Task: estimate the MACE-MPA-0 (machine-learned potential) result for C<sub>3</sub>Nb<sub>2</sub>Ru<sub>2</sub> in #12.
Answer: average volume per atom 12 Å3/atom

Q: What does MACE-MPA-0 (machine-learned potential) give for Ge<sub>4</sub>IrNi<sub>4</sub>PdSi<sub>2</sub> in #107 ((100) biaxial strain, ε = +1.6%)?
A: The average volume per atom is 14 Å3/atom.

Task: estimate the LDA result for platinum(II) sulfide in #131 ((001) biaxial strain, ε = -1.5%).
Answer: average volume per atom 18 Å3/atom
In the lab, unstrained PtS (P42/mmc) shows a volume of 18.36 Å³/atom (diffraction).

Task: estimate the PBEsol result for Ni<sub>11</sub>Si<sub>5</sub> in #221.
Answer: average volume per atom 11 Å3/atom

Q: What does r2SCAN+D3(BJ)-ATM give for C12H30I4N2 in C2/m (at 6 GPa)?
A: The average volume per atom is 9 Å3/atom.
In experiments on C12H30I4N2 (C2/m) at ambient pressure, the volume is 11.72 Å³/atom (295 K, diffraction).

Task: estimate the PET-OMat-S (machine-learned potential) result for Bi<sub>2</sub>Nb<sub>6</sub>Ni in #189.
Answer: average volume per atom 20 Å3/atom

Q: What does MACE-MPA-0 (machine-learned potential) give for C<sub>2</sub>PSeZr<sub>4</sub> in #187?
A: The average volume per atom is 16 Å3/atom.

Q: What does LAK give for Pd3Ga in Pm-3m?
A: The average volume per atom is 16 Å3/atom.

Task: estimate the MACE-MPA-0 (machine-learned potential) result for LuScSi in I4/mmm.
Answer: average volume per atom 22 Å3/atom

Task: estimate the PBEsol result for Cu<sub>5</sub>Sn<sub>4</sub> in #139.
Answer: average volume per atom 17 Å3/atom

Q: What does PET-OMat-S (machine-learned potential) give for Na2InBiI6 in R3?
A: The average volume per atom is 44 Å3/atom.

Task: estimate the SevenNet-l3i5 (machine-learned potential) result for Zr3Ni4Ge4 in Immm (+1.2% biaxial strain in the (001) plane).
Answer: average volume per atom 15 Å3/atom

Q: What does PBEsol give for magnesium boron nitride in #123?
A: The average volume per atom is 11 Å3/atom.
When Mg3BN3 (P63/mmc) is measured, the volume is 12.46 Å³/atom (diffraction).

Q: What does PBEsol give for Cu3AsSe4 in Pmm2?
A: The average volume per atom is 21 Å3/atom.

Q: What does MS2 give for C<sub>2</sub>SiZr in #25?
A: The average volume per atom is 12 Å3/atom.

Task: estimate the r2SCAN result for Ag4Hg2SiGeSe4Te4 in C2.
Answer: average volume per atom 29 Å3/atom

Q: What does LDA give for S<sub>3</sub>SnSr in #221?
A: The average volume per atom is 24 Å3/atom.

Task: estimate the SevenNet-l3i5 (machine-learned potential) result for FePt2Rh in I-4m2.
Answer: average volume per atom 14 Å3/atom

Task: estimate the MACE-MPA-0 (machine-learned potential) result for Ba<sub>2</sub>GeMg<sub>2</sub>Si in #26.
Answer: average volume per atom 29 Å3/atom

Task: estimate the PET-OMat-S (machine-learned potential) result for PbSn<sub>3</sub>Te<sub>4</sub> in #221 (at 6 gigapascals).
Answer: average volume per atom 30 Å3/atom

Q: What does rMS-RPBEl give for B<sub>3</sub>ReU in #194 (+0.8% strain applied along the [11-20] axis)?
A: The average volume per atom is 11 Å3/atom.
When unstrained B3ReU (P63/mmc) is measured, the volume is 11.40 Å³/atom (diffraction).

Task: estimate the PET-MAD-S 1.6 (machine-learned potential) result for BaFPRu in #129 (-1% strain applied along the [100] axis).
Answer: average volume per atom 19 Å3/atom

Task: estimate the MACE-MPA-0 (machine-learned potential) result for L12 TiAl3 in Pm-3m (+0.75% biaxial strain in the (001) plane).
Answer: average volume per atom 16 Å3/atom

Task: estimate the HSE06 result for Sr4TeSe3 in I4/mmm.
Answer: average volume per atom 33 Å3/atom

Q: What does r2SCAN+rVV10 give for HgCN2 in P21/c (-0.5% biaxial strain in the (001) plane)?
A: The average volume per atom is 15 Å3/atom.
Experimentally, unstrained HgCN2 (P21/c) has a volume of 15.25 Å³/atom (diffraction).

Task: estimate the BLYP result for CdCu<sub>4</sub>Zr in #216.
Answer: average volume per atom 15 Å3/atom

Q: What does PET-OMat-S (machine-learned potential) give for In<sub>2</sub>Ni<sub>5</sub> in #66 ((001) biaxial strain, ε = -1.5%)?
A: The average volume per atom is 13 Å3/atom.

Task: estimate the rVV10 result for BaSrPb in P4/nmm.
Answer: average volume per atom 44 Å3/atom

Task: estimate the PET-MAD-S 1.6 (machine-learned potential) result for CSiSn<sub>6</sub> in #156.
Answer: average volume per atom 28 Å3/atom

Task: estimate the r2SCAN result for FeMn<sub>4</sub> in #87.
Answer: average volume per atom 11 Å3/atom

Q: What does SevenNet-0 (machine-learned potential) give for F<sub>6</sub>IrNaRb in #149?
A: The average volume per atom is 19 Å3/atom.

Task: estimate the HSE06 result for Au<sub>2</sub>BaHfSe<sub>4</sub> in #23.
Answer: average volume per atom 30 Å3/atom